Simulation summary

Within rVV10, monoclinic Sn₂Pt₂S₆TeSe (space group Cm) (remark: doubtful: it relaxed to a cell whose proportions differ from the given one's by over 8%) is found to have a volume of 23 Å³/atom. Experiment gives BaTe (Fm-3m) a volume of 42.62 Å³/atom (diffraction). Within WC, NaCl-type barium monotelluride is found to have a volume of 42 Å³/atom. tetragonal Y₂CuZnBi₂O₂ (space group P-4m2) was studied in r²SCAN, where its volume equals 20 Å³/atom. Within PET-OMat-S (machine-learned potential), tetragonal V₂CuAl (space group P4/mmm) is found to have a volume of 13 Å³/atom. Within MS-PBEl, tetragonal Sc₃Ag₂Zn (space group P4/mmm) is found to have a volume of 20 Å³/atom. tetragonal MgRu₂B₂ (space group P4/mbm) was studied in HSE, where its volume equals 10 Å³/atom. Within r²SCAN, cubic Mg₃ZnO₄ (space group Pm-3m) (at 15 GPa) is found to have a volume of 9 Å³/atom. Within GGA-PBEsol, tetragonal Nb₅Co (space group P4/mmm) is found to have a volume of 16 Å³/atom. Within vdW-DF-cx, trigonal Mg₂Al₂S₃Te₂ (space group P-3m1) (at 4.5 GPa) is found to have a volume of 22 Å³/atom. tetragonal SrAuGaN (space group P4/nmm) was studied in optB88-vdW, where its volume equals 20 Å³/atom. tetragonal MoIr₄Al₃ (space group P4/mmm) was studied in HSE, where its volume equals 14 Å³/atom. Measurements on HfF4 (C2/c) find a volume of 11.89 Å³/atom (diffraction). Within r²SCAN, orthorhombic hafnium fluoride (HfF₄) (space group Fdd2) is found to have a volume of 14 Å³/atom. vanadium aluminium carbide MAX phase (space group P6₃/mmc) (-1% biaxial strain in the (11-20) plane) was studied in TM, where its volume equals 12 Å³/atom. In the lab, unstrained GaN (P63mc) shows a volume of 11.52 Å³/atom (diffraction). cubic gallium mononitride (-1.2% biaxial strain in the (110) plane) was studied in GGA-PBEsol, where its volume equals 11 Å³/atom. Measurements on ZrTe (P-6m2) find a volume of 23.63 Å³/atom (diffraction). ZrTe (space group I41md) was studied in SOGGA11, where its volume equals 24 Å³/atom. tetragonal YCu₅Te (space group P4/mmm) was studied in HISS, where its volume equals 18 Å³/atom. trigonal In₂Al₄P₃Sb₃ (space group P3m1) (-2% biaxial strain in the (11-20) plane) was studied in MACE-MPA-0 (machine-learned potential), where its volume equals 26 Å³/atom. Experimentally, TiO (Fm-3m) has a volume of 9.11 Å³/atom (diffraction). hexagonal titanium(II) oxide (TiO) (space group P-6m2) was studied in BEEF-vdW, where its volume equals 10 Å³/atom. CsSbI6 (space group R-3m) was studied in HISS, where its volume equals 46 Å³/atom. Experimentally, Sb2AsS2 (C2/m) at ambient pressure has a volume of 24.04 Å³/atom (diffraction). Within rVV10, monoclinic Sb₂AsS₂ (space group C2/m) (at 3 GPa) is found to have a volume of 24 Å³/atom. Within WC, rhombohedral BaBi₂ZrO₆ (space group R-3) is found to have a volume of 17 Å³/atom. monoclinic Ca₅Te₃SSe (space group Cm) was studied in HSE, where its volume equals 29 Å³/atom. NbTi3Si4 (space group Pm) was studied in HSE, where its volume equals 15 Å³/atom. Within r2SCAN+D3(BJ), ScGeTe3 (space group P-31m) is found to have a volume of 31 Å³/atom. monoclinic Cd₂Hg₂SeS₃ (space group C2) was studied in r²SCAN, where its volume equals 27 Å³/atom. hexagonal ScTiIr (space group P-62m) was studied in r²SCAN, where its volume equals 18 Å³/atom. Within GGA-PBEsol, monoclinic SnPt₃O₈ (space group C2/m) is found to have a volume of 11 Å³/atom. Within r²SCAN, Ag2SbAlS4 (space group I-4) is found to have a volume of 24 Å³/atom. When unstrained VRh3 (Pm-3m) is measured, the volume is 13.66 Å³/atom (diffraction). Within HSE12, L12 VRh₃ (-1.5% uniaxial strain along [111]) is found to have a volume of 13 Å³/atom. Within vdW-DF3-opt2, tetragonal Li₂BaP₂ (space group I4/mmm) is found to have a volume of 20 Å³/atom. monoclinic Sc₂GaAlN₄ (space group P2/m) (-1% uniaxial strain along [100]) was studied in GGA-PBEsol, where its volume equals 10 Å³/atom. Within r²SCAN, Zn5HgS2Te4 (space group P3m1) is found to have a volume of 27 Å³/atom.